Simulation summary

MgRhF₆ (space group R-3) by r2SCAN → modulus of rigidity 32 GPa, Young's modulus E 73 GPa
HfNiP (space group P6₃/mmc) by r2SCAN → modulus of rigidity 104 GPa, Young's modulus E 265 GPa
EuIr2 (space group Fd-3m) by r2SCAN → modulus of rigidity 68 GPa, Young's modulus E 182 GPa
ScNi₂CuZn₂ (space group P6/mmm) by r2SCAN → modulus of rigidity 51 GPa, Young's modulus E 135 GPa
AgCoCl₃ (space group R-3c) by r2SCAN → modulus of rigidity 19 GPa, Young's modulus E 52 GPa
GdNiP (space group P-6m2) by r2SCAN → modulus of rigidity 66 GPa, Young's modulus E 168 GPa
Pd₂Ga (space group Pnma) by PBE → modulus of rigidity 43.2 GPa, Young's modulus E 118 GPa
Li₆MgSiH₄ (space group I4/mmm) by r2SCAN → modulus of rigidity 38 GPa, Young's modulus E 85 GPa
Ce₂Co₃Ni (space group R-3m) by PBE → modulus of rigidity 40.9 GPa, Young's modulus E 111 GPa
Gd₂Ru₆BC (space group Fm-3m) by r2SCAN → modulus of rigidity 112 GPa, Young's modulus E 287 GPa
ordered Na₀.₅Li₀.₅BeN (space group P-1) by r²SCAN+rVV10 → modulus of rigidity 49 GPa, Young's modulus E 124 GPa
KAu₂SbP₂ (space group C2/c) by r²SCAN+rVV10 → modulus of rigidity 17.9 GPa, Young's modulus E 48.3 GPa
NbN (space group Fm-3m) by r2SCAN → modulus of rigidity 131.1 GPa, Young's modulus E 347 GPa [measured: shear modulus 165 GPa (Voigt average of elastic constants measured by neutron scattering), Young's modulus 400 GPa (sound velocity)]
SrRh2Si2 (space group I4/mmm), no spin by r2SCAN → modulus of rigidity 71 GPa, Young's modulus E 170 GPa
TaOsB (space group P-62m) by PBE → modulus of rigidity 148 GPa, Young's modulus E 384 GPa
B2 TiCo (space group Pm-3m), no spin by r2SCAN → modulus of rigidity 27 GPa, Young's modulus E 79 GPa [measured: TiCo (Pm-3m): shear modulus 54 GPa, Young's modulus 143 GPa]
Tb2WB6 (space group P6/mmm) by PBE → modulus of rigidity 180.6 GPa, Young's modulus E 421 GPa
TaVRe₂ (space group Fm-3m) by r2SCAN → modulus of rigidity 148 GPa, Young's modulus E 381 GPa
ScF₃ (space group Pnma) by r2SCAN → modulus of rigidity 56 GPa, Young's modulus E 140 GPa
Zr₂Fe₃Si₄ (space group Cmce) by r2SCAN → modulus of rigidity 79.1 GPa, Young's modulus E 202 GPa
TiVRe2 (space group Fm-3m) by r2SCAN → modulus of rigidity 119 GPa, Young's modulus E 312 GPa
WOsAl₂Si₂ (space group P4/mmm) by r2SCAN → modulus of rigidity 163.4 GPa, Young's modulus E 392 GPa
EuAu₂Al₂ (space group P4/nmm) by r2SCAN → modulus of rigidity 31 GPa, Young's modulus E 84 GPa
B2 YIr (space group Pm-3m), no spin by r2SCAN → modulus of rigidity 27 GPa, Young's modulus E 77 GPa
ThRh₂B₂C (space group I4/mmm) by r2SCAN → modulus of rigidity 72 GPa, Young's modulus E 196 GPa
SrSb2 (space group P21/m) by r²SCAN+rVV10 → modulus of rigidity 21 GPa, Young's modulus E 53 GPa
corundum-type Cr₂O₃ by r²SCAN+rVV10 → modulus of rigidity 118 GPa, Young's modulus E 304 GPa [measured: shear modulus 129 GPa, Young's modulus 276 GPa (probably elevated)]
Li₂CaHfF₈ (space group I-4) by PBE → modulus of rigidity 31 GPa, Young's modulus E 82 GPa
K2BaWO5 (space group Imm2) by r2SCAN → modulus of rigidity 31.1 GPa, Young's modulus E 80 GPa
Zr₆CuPb (space group Fm-3m) by r2SCAN → modulus of rigidity 50.3 GPa, Young's modulus E 129 GPa
Cs₂CeF₆ (space group Fm-3m) by r2SCAN → modulus of rigidity 4 GPa, Young's modulus E 10 GPa
CaRuRhP₂ (space group P4/nmm) by r2SCAN → modulus of rigidity 77 GPa, Young's modulus E 189 GPa